DFT results

DFT (PBEsol) run on MnCo₄Ga₃ intermetallic (R3̄m), (0001) in-plane biaxial strain of -1.2% finished: net magnetic moment = 0.56 μB per atom
MACE-MPA-0 (machine-learned potential) run on ScMnPb intermetallic (P6₃/mmc) finished: formation energy = -0.09 eV per atom
DFT (PBEsol) run on K3RbGe2As4 (Cm), -2% uniaxial strain along [100] (remark: without LO-TO splitting) finished: highest zone-center phonon frequency = 270 cm⁻¹
GAM run on Pt₂Co₂Y₄BC (I4/mmm) finished: density of states within about 0.4 eV of the Fermi level = 0.653 states/eV per atom
r2SCAN meta-GGA run on BiSO₃F (P2₁/m) finished: lowest optical phonon at the zone centre (negative if imaginary) = 41.54 cm⁻¹
PET-OMAD-S (machine-learned potential) run on Rh₃Cu intermetallic (P4/mmm) finished: volume = 13.0 Å³ per atom
r2SCAN meta-GGA run on α-FeSi₂, uniaxial strain ε = +1% along [001] finished: lowest optical phonon at the zone centre (negative if imaginary) = 239.0 cm⁻¹
MACE-MPA-0 (machine-learned potential) run on Cd2HgZnS3Se (Pm) finished: formation energy = -0.54 eV per atom
DFT (PBEsol) run on Zn₂MgS₂Se (P3m1), (0001) in-plane biaxial strain of -0.5% finished: strain normal to the (0001) plane = 0.355 %
r2SCAN meta-GGA run on Ag2HgCl2Br2 (C2) (remark: doubtful) finished: lattice constant b = 11.46 Å
r2SCAN meta-GGA run on BaPtInSn₂ intermetallic (Imm2), ε_biax = +1.6% in the (001) plane, all other strains zero (remark: without LO-TO splitting) finished: highest zone-center phonon frequency = 161 cm⁻¹
DFT (PBEsol) run on Ba3NF3 (Pm-3m) finished: mean electron effective mass = 0.46 electron masses
DFT (PBEsol) run on NaBaCaAgBr6 (R3) finished: bulk modulus = 23 GPa
PET-OMAD-S+D3(BJ) (machine-learned potential) run on MgTiRhAl intermetallic (F4̄3m) finished: formation energy = -0.55 eV per atom
r2SCAN meta-GGA run on Si₁₃C (I4̄m2) (remark: doubtful: the gap is so narrow that the bands may be crossed or inverted) finished: calculated smallest direct gap = 0.045 eV
TASK run on Li₂Rb₂GeO₄ (C2/m) finished: mean electron effective mass = 0.54 electron masses
HSE06 hybrid DFT run on wurtzite Si₀.₅Ge₀.₅, shear strain of +1.2% between the [112̄0] and [0001] directions finished: calculated band gap = 0.96 eV [experiment: Si0.5Ge0.5 (alloy, amorphous): optical gap 1.45 eV (film, hydrogenated a-Si,Ge:H, about 50 at.% Ge, glow discharge, Tauc plot)]
DFT (PBEsol) run on In5Sb3Te3 (Pmm2) finished: lowest optical phonon at the zone centre (negative if imaginary) = 22.81 cm⁻¹
SevenNet-0 (machine-learned potential) run on sodium silver gold oxide (Na₆AgAuO₂) (P6̄m2) finished: shear modulus (Hill average) = 6.61 GPa, Young's modulus (Hill average) = 17.47 GPa, elastic constant C11 = 23.61 GPa, elastic constant C12 = 7.86 GPa, elastic constant C13 = 9.51 GPa, elastic constant C33 = 58.09 GPa
PET-OMat-S (machine-learned potential) run on titanium niobium molybdenum silicide (Ti₂NbMoSi₄) (Pmm2) finished: shear modulus (Hill average) = 52.02 GPa, Young's modulus (Hill average) = 139.2 GPa, Poisson's ratio (Hill average) = 0.338, longitudinal speed of sound in a polycrystal = 6.290 km/s, transverse speed of sound in a polycrystal = 3.111 km/s, elastic Debye temperature = 418.5 K
r2SCAN meta-GGA run on iridium cadmium aluminum boride (Ir₄Cd₄AlB) (C2/m), lattice fixed to that of Ir₄In₄AlB finished: mean distance to the nearest neighbour = 2.415 Å, mean distance from the Cd site to its 9 nearest neighbours = 2.923 Å
r2SCAN+SOC run on gold indium antimonide (Au₄In₇Sb) (P4̄3m) (remark: doubtful) finished: density of states within about 0.4 eV of the Fermi level = 0.287 states/eV per atom
PET-OMAD-S (machine-learned potential) run on ReB2 (R-3m) (remark: without LO-TO splitting) finished: highest zone-center phonon frequency = 930 cm⁻¹
DFT (PBEsol) run on V2WRh (P4/mmm), on the lattice of Ti2WRh (remark: doubtful) finished: Drude plasma energy (along c) = 3.534 eV, resistivity times mean free path, ρλ (along c) = 12.09 10⁻¹⁶ Ω m²
r2SCAN+rVV10 run on titanium tungsten chromium carbide (TiWCrC₃) (P3m1) finished: calculated band gap = 0.00 eV
SOGGA11 run on indium gallium zinc oxide (InGaZnO₄) (R3m), (101̄0) in-plane biaxial strain of -0.5% finished: energy relative to the unstrained cell = 0.536 meV/atom, mean in-plane stress, positive in tension = -1.076 GPa
r2SCAN+D3(BJ)-ATM run on yttrium lutetium aluminum oxide (Y₂LuAlO₆) (R3̄) finished: calculated smallest direct gap = 4.745 eV
rVV10 run on Li2H6PtO6 (P-3), -2.25% biaxial strain in the (0001) plane finished: volume = 7.3 Å³ per atom
r2SCAN meta-GGA run on BaCuBi (P-6m2) finished: volume = 30.9 Å³ per atom [experiment: BaCuBi (P63/mmc): volume 30.43 Å³/atom (diffraction)]
HSE12s run on Nb₂CoIr₃ intermetallic (C2/m) (remark: doubtful) finished: volume = 15.2 Å³ per atom
DFT (PBEsol) run on rhodium gallium germanide (Rh₂GaGe) (Fm3̄m) finished: calculated band gap = 0.00 eV
r2SCAN+SOC run on hafnium palladium antimonide (Hf₂PdSb₃) (P4̄m2) finished: volume = 22.1 Å³ per atom